Simulation summary

## LaScO3 (P3m1)
HSEsol results
calculated smallest direct gap: 5.229 eV
experiment: LaScO3 (Pnma): band gap 6.0 eV (onset of optical conductivity)

## trigonal ordered Si0.5Ge0.5 (P3m1)
LDA (VWN) results
calculated smallest direct gap: 0.661 eV

## 1T-stannic selenide (P-3m1), +2.25% strain applied along the [11-20] axis
hybrid DFT (HSE06) results
calculated smallest direct gap: 1.143 eV
experiment: unstrained SnSe2 (CdI2 type, P-3m1): smallest direct gap 1.97 eV (single crystal, 77 K, allowed direct transitions, optical absorption edge)

## hexagonal Cl1 F1 Pb1 (P6_3/mmc), +1% strain applied along the [0001] axis
hybrid DFT (HSE06) results
calculated smallest direct gap: 4.629 eV
experiment: unstrained Cl1 F1 Pb1 (P4/nmm): optical gap 4.59 eV (single crystal, transmission edge)

## monoclinic ordered Ge0.75Si0.25O2 (P2), (100)-plane biaxial strain: -2.25%
HSE06@PBE results
calculated smallest direct gap: 4.961 eV

## GeSi3O8 (Cmmm), -3% biaxial strain in the (010) plane
PBEsol+D3(BJ) results
calculated smallest direct gap: 4.189 eV

## tetragonal Br4 Cd3 F2 (I4/mmm)
HSE06@PBE results
calculated smallest direct gap: 2.985 eV

## Ge1 In1 Sb1 Te4, ultrathin sheet, constrained to the GeBiSbTe4 lattice
PBE+rVV10L results
calculated smallest direct gap: 0.742 eV

## orthorhombic thallium monochloride (Cmcm), (100)-plane biaxial strain: +1%
HSE06@PBE results
calculated smallest direct gap: 2.953 eV
experiment: unstrained TlCl (CsCl structure, Pm-3m): smallest direct gap 3.41 eV (4.2 K, X6+ to X6-)

## monoclinic silicon(IV) oxide (C2)
HSE06@PBE results
calculated smallest direct gap: 7.618 eV
experiment: SiO2 (P42/mnm): optical gap 8.75 eV (single crystal, 290 K, optical absorption threshold)

## PbSb2O6-type CaSb2O6 (P-31m), +2.25% uniaxial strain along [1-100]
GW (G0W0 from PBE) results
calculated smallest direct gap: 4.972 eV

## orthorhombic O6 Si2 Zr1 (C222), constrained to the GeSi2O6 lattice
mBJ results
calculated smallest direct gap: 6.490 eV

## monoclinic Al2 Se2 Te2 Zn1 (C2)
DFT-PBE results
calculated smallest direct gap: 1.504 eV

## zinc-blende BP (F-43m)
DFT-PBE results
calculated smallest direct gap: 3.393 eV
experiment: BP (F-43m): smallest direct gap 4.25 eV (film, photo- and electroreflectance)

## ordered GaSe0.5S0.5, ultrathin sheet
DFT-PBEsol results
calculated smallest direct gap: 2.084 eV

## tetragonal ordered AlAs0.5Sb0.5 (P-4m2), -2% strain applied along the [100] axis
rVV10 results
calculated smallest direct gap: 0.564 eV

## tetragonal Cl6 Cs1 Ge2 Tl1 (P4/mmm)
PW91 results
calculated smallest direct gap: 0.614 eV

## orthorhombic Hf2 La1 Na1 O6 (Amm2)
DFT-PBE results
calculated smallest direct gap: 3.946 eV

## orthorhombic ordered CdS0.5Se0.5 (Pmn2_1)
DFT-PBE results
calculated smallest direct gap: 0.658 eV

## orthorhombic Mo1 Se4 Te4 W3 (Pmm2), -3% strain applied along the [001] axis
GW (G0W0 from PBE) results
calculated smallest direct gap: 1.063 eV

## monoclinic Ag1 Au6 Rb1 S4 (Cm)
HSE06@PBE results
calculated smallest direct gap: 1.788 eV

## monoclinic Ge1 O6 Si2 (C2), (001)-plane biaxial strain: +1%
hybrid DFT (HSE06) results
calculated smallest direct gap: 6.951 eV

## monoclinic ordered Ge0.25Si0.75 (P2_1/m), at 3 GPa
DFT-PBEsol results
calculated smallest direct gap: 0.146 eV

## Cl1 P1 W1, ultrathin sheet, in-plane strain: +1%, biaxial
rSCAN results
calculated smallest direct gap: 0.844 eV

## M'-YTaO4 (P2/c), +1% biaxial strain in the (100) plane
DFT-PBE results
calculated smallest direct gap: 4.471 eV
experiment: unstrained YTaO4 (C2/c): band gap 5.0 eV (transmittance)

## InGaAl4N6 (P3m1), at 2.5 GPa
DFT-PBEsol results
calculated smallest direct gap: 1.441 eV

## tetragonal O6 Pb2 Ti1 Zr1 (P4/mmm), constrained to the Pb2HfZrO6 lattice
revTPSS results
calculated smallest direct gap: 2.250 eV

## orthorhombic Hf2 O6 Ti1 (C222), applied [100]–[010] shear of +1.2%
HSEsol results
calculated smallest direct gap: 6.122 eV

## MgZnO2 (Cm)
DFT-PBEsol results
calculated smallest direct gap: 1.998 eV
experiment: MgZnO2 (alloy, P63mc): band gap 4.5 eV (film)

## KNbO3 (Amm2), +3% shear strain between [001] and [010]
GW (G0W0 from PBE) results
calculated smallest direct gap: 4.303 eV

## cubic perovskite calcium zirconium trioxide
GW (G0W0 from LDA) results
calculated smallest direct gap: 5.541 eV

## tetragonal O6 Sn1 Sr2 Zr1 (P4/m)
PW91 results
calculated smallest direct gap: 3.455 eV